First-principles data

In experiments on Ba(BrO3)2 (C2/c), the formation enthalpy is -752.7 kJ/mol (compiled standard thermochemical table). With r²SCAN, we obtain for Ba(BrO3)2 (space group Fdd2) an E_form of -0.74 eV/atom.
With r²SCAN+rVV10, we obtain for Zn8Te7S (space group F-43m) an E_form of -0.56 eV/atom.
With r²SCAN, we obtain for the Zr-Ag compound Zr2Ag3 (space group P4/nmm) an E_form of -0.08 eV/atom.
When BiTe (P-3m1) is measured, the formation enthalpy is -34 kJ/mol (298 K, EMF of concentration cells). With GGA-PBEsol, we obtain for tsumoite (BiTe) an E_form of -0.19 eV/atom.
Calculations on Cd2SnSiP4 (space group I-4) with r²SCAN+rVV10 yield an E_form of -0.22 eV/atom.
With r²SCAN+rVV10, we obtain for lanthanum gallium oxide (La3GaO6) (space group Cmc21) an E_form of -3.39 eV/atom.
Calculations on Ag2BeSnSe4 (space group I-42m) with r²SCAN+rVV10 yield an E_form of -0.40 eV/atom.
With r²SCAN+U, we obtain for magnesium vanadium oxide (Mg2V3O8) (space group P63mc) an E_form of -2.64 eV/atom.
Calculations on nickel platinum silicide (NiPt3Si4) (space group P21/m) with r²SCAN yield an E_form of -0.63 eV/atom.
Calculations on BaAg2 (space group Imma) with r²SCAN yield an E_form of -0.28 eV/atom.
With r²SCANh, we obtain for CaGe2O5 (space group P-1) an E_form of -2.30 eV/atom.
Calculations on the Pa-In compound PaIn (space group P4/mmm) with LDA yield an E_form of -0.07 eV/atom.
Calculations on Mn2Fe3Al4 (space group P-3m1) with GGA-PBEsol yield an E_form of -0.19 eV/atom.
With r²SCAN, we obtain for iron rhodium selenide (FeRh2Se4) (space group C2/m) an E_form of -0.44 eV/atom.
With r²SCAN+rVV10, we obtain for GaSiTe3 (space group P-31m) an E_form of -0.19 eV/atom.
With r²SCAN, we obtain for Mn3GeC (space group I4/mcm) an E_form of -0.12 eV/atom.
Calculations on barium ruthenium oxide (Ba3Ru2O9) (space group R-3c) with r²SCAN yield an E_form of -2.04 eV/atom.
With r²SCAN, we obtain for Ba2Ge5Si3O18 (space group P-6) an E_form of -2.47 eV/atom.
With HSE, we obtain for Zn3Te2Se (space group Cc) an E_form of -0.69 eV/atom.
Calculations on zinc-blende SnSi with r²SCAN yield an E_form of 0.15 eV/atom.
As measured, AlCl3 (C2/m) has a formation enthalpy of -704.2 kJ/mol, or -1.825 eV/atom (298.15 K). Calculations on AlCl3 (space group C2/m) with r²SCAN+rVV10 yield an E_form of -1.86 eV/atom.
Calculations on manganese rhodium germanide (MnRhGe) (space group Ima2) with r²SCAN yield an E_form of -0.53 eV/atom.
With r²SCAN+U, we obtain for CrNb(P2O7)2 (space group P1) an E_form of -2.56 eV/atom.
With r²SCAN, we obtain for Al2IrO6 (space group P42/mnm) an E_form of -2.13 eV/atom.
Calculations on silver mercury gallium sulfide (AgHg2GaS4) (space group I-42m) with HSE yield an E_form of -0.44 eV/atom.
With r²SCAN, we obtain for the Y-Pt-Ga compound Y2Pt3Ga5 (space group Cmc21) an E_form of -0.97 eV/atom.
Experiment gives BaMoO4 (I41/a) a formation enthalpy of -373.8 kcal/mol (298 K). Calculations on scheelite-type BaMoO4 (space group I41/a) with B3LYP yield an E_form of -2.79 eV/atom.
Calculations on indium tin selenide (InSnSe) (space group R-3m) with r²SCAN+rVV10 yield an E_form of -0.36 eV/atom.
Calculations on GdScS3 (space group Pnma) with r²SCAN yield an E_form of -2.29 eV/atom.
Calculations on TiNb5C5 (space group Cm) with r²SCAN yield an E_form of -0.77 eV/atom.
Calculations on sodium zinc gallium telluride (NaZn2GaTe4) (space group I-42m) with r²SCAN+rVV10 yield an E_form of -0.56 eV/atom.
Calculations on NbO(AsO4) (space group Pnma) with r²SCAN yield an E_form of -2.10 eV/atom.